Calculated properties

Within r2SCAN, WNbGe2 [Pmmm, #47] (under 3 GPa pressure) is found to have a unit-cell parameter a of 3.386 angstrom, a b of 3.988 angstrom, a c-axis length of 4.699 angstrom, a mass per unit volume of 11.04 g/cm^3, a mean nearest-neighbour (NN) spacing of 2.616 angstrom and a Ge-site bond length averaged over the 12 nearest neighbours of 2.864 angstrom.
VTaLi2O6 [R-3, #148] was studied in revTPSS, where its formation energy per atom equals -2.39 eV per atom.
tetragonal SnSrO3 [I4/mcm, #140] (under 2.5 GPa pressure) was studied in r2SCAN, where its volume equals 13.1 Å³/atom. In the lab, SnSrO3 (Pnma) at ambient pressure shows a volume of 13.13 Å³/atom (diffraction).
V2ZnP4O14 [P-1, #2] was studied in PBE, where its net spin moment equals 0.19 Bohr magnetons per atom.
Within HSE06@PBE, Sn8S3Se3Te2 [Pm] (-1.5% uniaxial strain along [100]) is found to have a calculated E_g (direct) of 0.858 eV.
Within PBE, Ni9V2Ti [R-3m, #166] is found to have a highest spin magnetic moment among all atomic sites of 0.270 Bohr magnetons.
fluorite-type CoSi2 (uniaxial strain ∥ [111]: +3%) was studied in PET-OMat-S (machine-learned potential) (remark: without LO-TO splitting), where its highest phonon wavenumber at q = 0 (without LO–TO splitting) equals 339 cm-1.
Ti3ZnLa2O10 [I-4m2, #119] (+1% (001) biaxial strain) was studied in PBE, where its calculated E_g equals 2.09 eV.
Al6TaTi [P4/mmm, #123] (-0.5% (001) biaxial strain) was studied in EAM (force field), where its energy difference ΔE with respect to the unstrained lattice equals 0.147 meV/atom and its mean in-plane stress σ_∥ (positive = tensile) equals -0.286 GPa.
IrSr3LiO6 [R-3c, #167] ((0001) plane strained biaxially by +1%, remaining dimensions unchanged) was studied in CHGNet 0.3.0 (machine-learned potential), where its energy difference ΔE with respect to the unstrained lattice equals 1.618 meV/atom and its mean in-plane stress σ_∥ (positive = tensile) equals 1.842 GPa.
TaAs [I41md] (+0.5% biaxial strain in the (001) plane) was studied in PBEsol, where its out-of-plane strain normal to (001) equals -0.599 %.
Within r2SCAN, NiCo2Fe [P4/mmm, #123] is found to have a calculated E_g of 0.00 eV.